Simulation summary

crystal; space group; system; method; bulk modulus [GPa]; experiment
rocksalt potassium bromide; Fm-3m; -; DFT-PBEsol; 16; bulk modulus 14.8 GPa (NaCl structure, 298 K, adiabatic)
hafnium nickel tin half-Heusler; -; -; PET-OMAD-S (machine-learned potential); 123; -
TiTa3Al2C2; P3m1; -; SevenNet-l3i5 (machine-learned potential); 168; -
Ni3PtAl4; Im-3m; -; DFT-PBEsol; 179; -
pyrite-type osmium diselenide; -; -; DFT-PBEsol; 182; -
W4Ti; R-3m; -; DFT-PBEsol; 277; -
CaGaSiH; P3m1; -; DFT-PBEsol; 60; -
RhCuAl2; P4/mmm; -; PET-OMAD-S (machine-learned potential); 153; -
In2PAs; R-3m; -; DFT (r2SCAN); 78; -
ZrRu3; Pm-3m; -; DFT (r2SCAN); 241; -
copper dialuminide; P-3m1; -; DFT-PBEsol; 104; CuAl2 (I4/mcm): bulk modulus 117 GPa (powder, equation of state fit)
Mg3PbSe4; P-43m; -; DFT-PBEsol; 43; -
lithium metal; Im-3m; -; DFT-PBEsol; 13; bulk modulus 11.5 GPa (compressibility)
ScInN2; R3m; -; DFT-PBEsol; 142; -
WGeSi; Fdd2; -; PET-OMat-S (machine-learned potential); 186; -
B2NP; P3m1; -; GFN1-xTB (tight binding); 218; -
TaW2; I4/mmm; -; PET-OMAD-S (machine-learned potential); 251; -
CuAu-ordered InGaP2; P-4m2; -; DFT-PBEsol; 75; -
Li2AuSn; F-43m; pressurized to 8 GPa; DFT-PBEsol; 104; -
cubic barium fluoride; -; -; DFT-PBEsol; 63; bulk modulus 56.9 GPa (fluorite, ultrasonics)
B2AsSb; R3m; [0001] axis strained uniaxially by -1.5%; DFT-PBEsol; 125; -
B1 rubidium bromide; -; -; DFT (LDA); 18; bulk modulus 16 GPa (4.2 K)
delafossite cuprous aluminate; R-3m; -; DFT-PBEsol; 182; bulk modulus 200 GPa (high-pressure X-ray diffraction)
TiPt2Al; P4mm; -; PET-OMAD-S (machine-learned potential); 166; -